| crystal | symmetry | system | experiment | functional | remark | result |
|---|---|---|---|---|---|---|
| monoclinic InGaI3 | P2_1/c, No. 14 | (100) face | - | r2SCAN+rVV10 | - | γ_surf 0.2 J/m² |
| monoclinic Lu2GaAlO6 | P2_1/c, No. 14 | - | - | HSE06 hybrid DFT | - | theoretical band gap E_g 6.7 eV |
| kutnohorite CaMn(CO3)2 | - | - | - | r2SCAN+U | - | modulus of elasticity in shear 39 GPa; elastic modulus 103 GPa |
| hexagonal CoO | - | - | CoO (Fm-3m): formation enthalpy = -56.9 kcal/mol (298 K) | r2SCAN meta-GGA | - | ΔH_f -1.1 eV per atom |
| half-Heusler ScAuSn | F-43m | - | volume = 22.04 Å³/atom (diffraction) | r2SCANh | - | cell volume per atom 22 Å³ per atom |
| tetragonal CoPtP | P4/nmm, No. 129 | (100) face, spin-restricted | - | r2SCAN meta-GGA | perhaps lowered by a distortion | γ_surf 1.5 J/m² |
| tetragonal Ti2Ru4SnSi | P4/mmm, No. 123 | - | - | r2SCAN meta-GGA | - | density ρ 9.41 g/cc; energy above the lowest-energy combination of other phases 29 meV/atom; cohesive energy E_c 6.09 eV per atom |
| triclinic Ag7Ga8MoTe4S12 | P1, No. 1 | - | - | r2SCANh | - | cell volume per atom 24 Å³ per atom |